Calculated properties

compound; space group; case; functional; remark; result; expt.
Mg/Ta co-substituted rutile TiO2 (1 Mg and 2 Ta per 16 f.u., each replacing one Ti); -; most stable of the configurations tested, unstressed, monoclinic Cm, axes as in ideal rutile with a ≤ b; GGA-PBEsol; "not checked against measurements; the rutile cell can't hold a distortion that may lower it"; "length of lattice vector a 4.622 Å; unit-cell dimension b 4.622 Å; cell length c 2.964 Å; volume per f.u. 31.65 Å³; greatest deviation of any interaxial angle from 90° 0.1 °"; -
Hf0.5Zr0.5O2 (polar orthorhombic Pca2₁) doped with Gd on 6.25% of the cation sublattice and charge-balanced by vacancies on 1.56% of O sites; -; (111) epitaxial film, +1% biaxial strain, alloy modeled by one Hf15Zr15Gd2O63 SQS; r2SCAN+rVV10; not checked against measurements; "unit-cell dimension a 5.286 Å; cell length b 5.081 Å; c-axis length 5.114 Å"; -
perovskite superlattice with SrTiO3 and BaZrO3 layered parallel to the (001) plane; -; 2 and 2 cation planes in turn, stress-free, space group Pc, pseudocubic axes a ≤ b; DFT-LDA; not checked against measurements; "length of lattice vector a 4.029 Å; unit-cell dimension b 4.029 Å; cell length c 3.989 Å; volume per f.u. 64.75 Å³; average inter-octahedral bond angle at the shared anions 165.8 °; greatest deviation of any interaxial angle from 90° 0.2 °"; -
Hf0.5Zr0.5O2 (polar orthorhombic Pca2₁) doped with Ca on 3.12% of the cation sublattice and charge-balanced by vacancies on 1.56% of O sites; -; (001) epitaxial film, -2% biaxial strain, alloy modeled by one Zr16Hf15CaO63 SQS; GGA-PBEsol; not checked against measurements; "unit-cell dimension a 5.140 Å; cell length b 4.938 Å; c-axis length 5.148 Å"; -
polar orthorhombic (Pca21) HfO2 with Mg on 6.25% of the cation sites and compensating vacancies on 3.12% of the O sites; -; (111) film at 0% biaxial strain, one quasi-random Hf30Mg2O62 cell; r²SCAN; not checked against measurements; "unit-cell dimension a 5.231 Å; cell length b 5.040 Å; c-axis length 5.061 Å"; -
rocksalt MgO; -; (001) film at 0% biaxial strain, space group Fm-3m, pseudocubic axes a ≤ b; r2SCAN+rVV10; not checked against measurements; "length of lattice vector a 4.187 Å; unit-cell dimension b 4.187 Å; cell length c 4.187 Å; volume per f.u. 18.35 Å³"; -
Sc-doped wurtzite GaN with Sc on 41.7% of cation sites; -; (0001) epitaxial film, +2% biaxial strain, alloy modeled by one Ga28Sc20N48 SQS; r2SCAN+rVV10; not checked against measurements; "unit-cell dimension a 3.400 Å; c-axis length 5.036 Å"; -
Li2CdPb; Fm-3m, cubic; -; r²SCAN; -; length of lattice vector a 6.799 Å; a = 6.69 Å (diffraction)
wurtzite GaN:Mg (18.8% of cation sites) with compensating N vacancies (6.25% of N sites); -; σ = 0, single SQS configuration, Ga39Mg9N45; DFT-LDA; not checked against measurements; "unit-cell dimension a 3.210 Å; c-axis length 5.181 Å"; -
Ni2ZrSn; Fm-3m, cubic; -; RPBE; -; length of lattice vector a 6.366 Å; a = 6.27 Å (MnCu2Al type (Heusler), X-ray powder diffraction)
Y2Rh3Ge; R-3m, rhombohedral; -; GGA-PBEsol; -; "length of lattice vector a 5.514 Å; unit cell dimension c 11.7944 Å"; a = 5.552, c = 11.82 Å (X-ray diffraction)
layered hexagonal (held flat) GaN with Zn on 16.7% of the cation sites and Nb on 8.33% of the cation sites; -; stress-free, one quasi-random Ga36Zn8Nb4N48 cell; r2SCAN+rVV10; not checked against measurements; "unit-cell dimension a 3.344 Å; c-axis length 4.679 Å"; -
Hf-doped zinc-blende GaN (18.8% of cation sites) with 6.25% compensating cation vacancies; -; σ = 0, single SQS configuration, Ga36Hf9N48; r2SCAN+rVV10; not checked against measurements; unit-cell dimension a 4.564 Å; -
cubic zinc-blende AlN with 25% of the cations substituted by Gd; -; σ = 0, single SQS configuration, Al36Gd12N48; GGA-PBEsol; not checked against measurements; unit-cell dimension a 4.599 Å; -
cubic rocksalt (B1) Al0.75Sc0.25N with 16.7% gallium substitution on the cation sublattice; -; σ = 0, single SQS configuration, Al28Sc12Ga8N48; r2SCAN+rVV10; -; unit-cell dimension a 4.197 Å; -
Al/Ta co-substituted rutile TiO2 (1 Al and 1 Ta per 8 f.u., each replacing one Ti); -; (001) film, biaxial strain ε = 0%, minimum-energy configuration among those sampled, Cm space group, ideal rutile coordinates with a ≤ b; DFT-LDA; not checked against measurements; "length of lattice vector a 4.551 Å; unit-cell dimension b 4.551 Å; cell length c 2.929 Å; volume per f.u. 30.33 Å³; greatest deviation of any interaxial angle from 90° 0.3 °"; -
RuAl (ruthenium aluminide); Pm-3m, cubic; with an isotropic external pressure maintained at 8 GPa; r²SCAN; -; length of lattice vector a 2.948 Å; RuAl (Pm-3m) at ambient pressure: a = 2.992 Å (quoted from Fleischer et al.)
wurtzite AlN with Be on 8.33% of the cation sites and Zr on 8.33% of the cation sites; -; stress-free, one quasi-random Al40Be4Zr4N48 cell; r2SCAN+rVV10; not checked against measurements; "unit-cell dimension a 3.136 Å; c-axis length 4.951 Å"; -
(Mg, Si)-codoped AlN in the rocksalt structure (4.17% and 4.17% of cation sites, respectively); -; σ = 0, single SQS configuration, Al44Mg2Si2N48; DFT-LDA; not checked against measurements; unit-cell dimension a 4.015 Å; -
Ca/Si co-substituted AlN in the layered hexagonal phase, kept flat, with cation-site fractions of 8.33% and 8.33%, respectively; -; wz (0001) in-plane lattice, ε_∥ = +3%, 1 SQS, Al40Ca4Si4N48; r²SCAN; not checked against measurements; "unit-cell dimension a 3.239 Å; c-axis length 4.321 Å"; -
wurtzite AlN with Mg on 8.33% of the cation sites and Sn on 8.33% of the cation sites; -; stress-free, one quasi-random Al40Mg4Sn4N48 cell; r²SCAN; not checked against measurements; "unit-cell dimension a 3.161 Å; c-axis length 5.053 Å"; -
rutile TiO2 with 1 Ca for Ti and 1 O vacancy in 12 formula units; -; lowest arrangement found, stress-free, space group Pm, the ideal rutile cell's axes a ≤ b; DFT-LDA; "not checked against measurements; the rutile cell is partly reconstructed; the rutile cell can't hold a distortion that may lower it"; "length of lattice vector a 4.578 Å; unit-cell dimension b 4.578 Å; cell length c 2.934 Å; volume per f.u. 30.74 Å³; greatest deviation of any interaxial angle from 90° 0.9 °"; -
TlCu4Se3; P4/mmm, tetragonal; -; r²SCAN; -; "length of lattice vector a 3.909 Å; unit cell dimension c 10.159 Å"; a = 3.975, c = 9.834 Å
MgPt5As; P4/mmm, tetragonal; -; r²SCAN; -; "length of lattice vector a 3.949 Å; unit cell dimension c 7.124 Å"; -